compound & symmetry & observed & method & remark & formation energy [eV/atom] \\
\hline
RuNi5 & Pmmn & - & HSE06 & doubtful: it includes the strain energy of another functional's geometry & 0.0 \\
C5 Nb2 Ta1 V2 & #12 & - & r2SCAN+rVV10 & - & -0.6 \\
Pb1 Yb1 & #123 & formation enthalpy -130 kJ/mol (300 K, direct synthesis calorimetry) & r2SCAN+D3(BJ) & doubtful: it includes the strain energy of another functional's geometry & -0.7 \\
Nb1 Te4 W1 & #8 & - & rev-vdW-DF2 & - & -0.2 \\
Cr2 W3 & #123 & - & PBEsol & - & 0.1 \\
Tl3Al2GaSe4Te2 & Cm & - & rVV10 & - & -0.3 \\
Ba1 O8 P2 Ti1 & #147 & - & PBEsol & - & -2.8 \\
Ag4 Cu1 In1 & #123 & - & HSE06 & doubtful: it includes the strain energy of another functional's geometry & 0.0 \\